Calculated properties

Task: estimate the r²SCAN result for As1 Mn3 Ni1 (P-4m2, no. 115).
Answer: calculated band gap 0.00 eV

Q: What does HSE12s give for matlockite-type BaFCl (P4/nmm, no. 129) ([001]–[110] shear strain: +2.4%)?
A: The calculated band gap is 6.93 eV.

Q: What does PET-OMAD-S (machine-learned potential) give for HfZr2AlC4 (Pmmm)?
A: The volume is 12.0 Å³/atom.

Task: estimate the MS-PBEl result for Mo3 Nb1 S2 Se6 (P3m1, no. 156) (remark: doubtful: it includes the strain energy of another functional's geometry).
Answer: formation energy -0.68 eV/atom

Q: What does optB88-vdW give for Bi1 La1 Ni1 (P63/mmc, no. 194)?
A: The lowest optical phonon at the zone centre (negative if imaginary) is -83.82 cm⁻¹.

Task: estimate the HSE result for Mg1 Sn2 Te4 Zn1 (C2/m, no. 12).
Answer: volume 28.5 Å³/atom

Task: estimate the GGA-PBEsol result for C5 Mo1 Nb2 W2 (P3m1, no. 156).
Answer: density of states within about 0.2 eV of the Fermi level 0.421 states/eV per atom, shear modulus (Hill average) 195.5 GPa, Young's modulus (Hill average) 493.9 GPa, elastic constant C11 587.1 GPa, elastic constant C12 234.4 GPa and elastic constant C13 162.4 GPa

Task: estimate the PBEsol on HSE06 bands with spin–orbit coupling result for TiIrZnAl (F-43m) (-2% uniaxial strain along [111]).
Answer: electron mobility at 300 K (mean over directions) 33.13 cm²/(V s), electron mobility at 300 K (along the stress) 33.04 cm²/(V s), electron mobility at 300 K (across the stress, on average) 33.17 cm²/(V s), hole mobility at 300 K (mean over directions) 100.4 cm²/(V s), hole mobility at 300 K (along the stress) 106.1 cm²/(V s) and hole mobility at 300 K (across the stress, on average) 97.49 cm²/(V s)

Q: What does DFT-LDA give for Bi3SbTe6 (Cm) (remark: doubtful: it includes the strain energy of another functional's geometry)?
A: The formation energy is -0.14 eV/atom.

Q: What does DFT-LDA give for PbSnSSe (Cm) (remark: without LO-TO splitting)?
A: The highest zone-center phonon is 246 cm-1.

Task: estimate the CHGNet 0.3.0 (machine-learned potential) result for Pt5 W1 (P-62m, no. 189) (pressurized to 6 GPa).
Answer: lowest optical phonon at the zone centre (negative if imaginary) 62.17 cm⁻¹

Task: estimate the GGA-PBEsol result for Co3 Cs2 K1 Se6 (C2/m, no. 12) ((100) biaxial strain, ε = -1.2%).
Answer: calculated smallest direct gap 0.538 eV

Task: estimate the HSE result for C3 Ge1 Pb3 Sn1 (Cm, no. 8).
Answer: calculated band gap 0.00 eV

Task: estimate the r²SCAN result for KAlSeTe (I212121) (+3.6% uniaxial strain along [010]).
Answer: energy relative to the unstrained cell 5.034 meV/atom and uniaxial stress, positive in tension 1.376 GPa

Q: What does AFQMC give for rock-salt lead(II) sulfide?
A: The cohesive energy is 3.760 eV/atom.
When it is measured, the cohesive energy is 135.9 kcal/mol (NaCl type).

Task: estimate the BEEF-vdW result for C1 Ga1 Sc2 Ti1 (P4/mmm, no. 123).
Answer: calculated band gap 0.00 eV

Q: What does GGA-PBEsol give for ZrMo2VSi4 (Pmm2)?
A: The elastic Debye temperature is 417.5 K.

Task: estimate the HSE result for Co1 Nd1 Si3 (I4mm, no. 107).
Answer: calculated band gap 0.00 eV

Q: What does HSE give for h-BN (P63/mmc) (at 4 GPa)?
A: The calculated smallest direct gap is 5.788 eV.
In experiments on BN (hexagonal (layered), P63/mmc), the smallest direct gap is 6.42 eV (film, 300 K, photocurrent excitation spectroscopy).

Q: What does HISS give for Al1 B2 P2 Sb1 (P3m1, no. 156) (at the lattice parameters of GaB2P2Sb) (remark: without LO-TO splitting)?
A: The highest zone-center phonon is 755 cm-1.

Q: What does r²SCAN+D3(BJ)-ATM+SOC give for Ga1 O3 Sb1 (R3m, no. 160) (pressurized to 1.5 GPa)?
A: The calculated smallest direct gap is 3.897 eV.

Q: What does PET-OMat-S (machine-learned potential) give for gallium (R-3m, no. 166)?
A: The lowest optical phonon at the zone centre (negative if imaginary) is 56.67 cm⁻¹.

Q: What does r²SCAN+rVV10 give for Ta1 W3 (P4/mmm, no. 123)?
A: The density of states within about 0.2 eV of the Fermi level is 0.352 states/eV per atom and the mean Fermi velocity is 7.833 10⁵ m/s.

Task: estimate the r²SCAN result for Cd3ZnSeTe3 (Pmm2).
Answer: volume 31.9 Å³/atom

Task: estimate the WC result for Fe2 Ga1 Mn1 (Fm-3m, no. 225) (remark: not the ground state).
Answer: magnetic moment 0.52 μB/atom

Task: estimate the DFT-LDA result for Sc2 Se5 Sn2 (P-3m1, no. 164).
Answer: volume 24.3 Å³/atom

Task: estimate the GGA-PBEsol result for Al1 As1 In1 P1 (Pmm2, no. 25) ((010) biaxial strain, ε = -2.4%).
Answer: energy relative to the unstrained cell 11.82 meV/atom and mean in-plane stress, positive in tension -3.303 GPa

Q: What does r²SCAN give for Bi1 Lu2 N1 (P4/nmm, no. 129) (at the lattice parameters of La2NBi)?
A: The lowest optical phonon at the zone centre (negative if imaginary) is -51.21 cm⁻¹.

Task: estimate the HSE result for Ru1 Ta5 (Cmmm, no. 65) (uniaxial strain ∥ [100]: +3%).
Answer: density of states within about 0.2 eV of the Fermi level 0.632 states/eV per atom, energy relative to the unstrained cell 7.645 meV/atom and uniaxial stress, positive in tension 5.456 GPa

Q: What does r²SCAN give for Ir1 Mg1 Ru1 Ti1 (F-43m, no. 216) (biaxially strained by +2% in the (111) plane, cell otherwise fixed)?
A: The mean distance to the nearest neighbour is 2.658 Å, the shortest distance from Ti to its first shell of neighbours is 2.651 Å and the longest distance from Ti to its first shell of neighbours is 2.714 Å.

Q: What does MACE-MPA-0 (machine-learned potential) give for ZnTa2N4 (Fd-3m) (remark: without LO-TO splitting)?
A: The highest zone-center phonon is 658 cm-1.

Task: estimate the r²SCAN result for YNi2Ga2C (P4/mmm).
Answer: volume 13.7 Å³/atom